Calculated properties

With r²SCAN+rVV10, we obtain for monoclinic Co<sub>6</sub>Ru<sub>2</sub>FeLa<sub>3</sub> in C2/m, no. 12 a density of electronic states g(E) within roughly 0.4 eV on either side of the Fermi level of 0.792 states/eV per atom, a spin polarisation near the Fermi level of -37.22 % and a highest spin moment of any atom of 2.823 Bohr magnetons.
With SevenNet-l3i5 (machine-learned potential), we obtain for orthorhombic WMo<sub>2</sub>Mn<sub>6</sub> in Fmmm, no. 69 a mean atomic volume of 12.8 Å³ per atom.
With DFT-r2SCAN, we obtain for L21 AlFeCo<sub>2</sub> (under biaxial strain of -1% in the (001) plane) a total magnetic moment per atom of 1.25 μB/atom. In experiments on unstrained AlFeCo2 (Heusler, Fm-3m), the saturation moment per atom is 1.3 μB (polycrystal, 4.2 K, SQUID magnetometry).
With LAK, we obtain for orthorhombic Mo<sub>3</sub>ZrB<sub>4</sub> in Pmm2, no. 25 (remark: doubtful: it includes the strain energy of another functional's geometry) a heat of formation of -0.56 eV per atom.
With DFT-PBEsol, we obtain for monoclinic CdMgO<sub>2</sub> in C2/c, no. 15 a minimum optical phonon frequency ω<sub>min</sub> at the Γ point (imaginary modes negative) of -72.40 1/cm.
Calculations on monoclinic Cd<sub>2</sub>Si<sub>2</sub>P<sub>3</sub>Sb in C2, no. 5 with TASK yield a theoretical electronic band gap of 1.64 eV.
Calculations on AlB2-type WB<sub>2</sub> with r²SCAN+rVV10 yield a theoretical electronic band gap of 0.00 eV. Experiment gives WB2 (P63/mmc) a band gap of 0 eV (metallic, no gap).
With r²SCAN+D3(BJ), we obtain for rhombohedral Sb2Te3 in R-3m (-0.8% uniaxial strain along [1-100]) (remark: without LO-TO splitting) a highest phonon wavenumber at q = 0 (without LO–TO splitting) of 175 1/cm. Experimentally, unstrained Sb2Te3 (rhombohedral layered tetradymite type, R-3m) has a highest zone-centre phonon of 165.3 cm⁻¹ (single crystal, 300 K, Raman spectroscopy).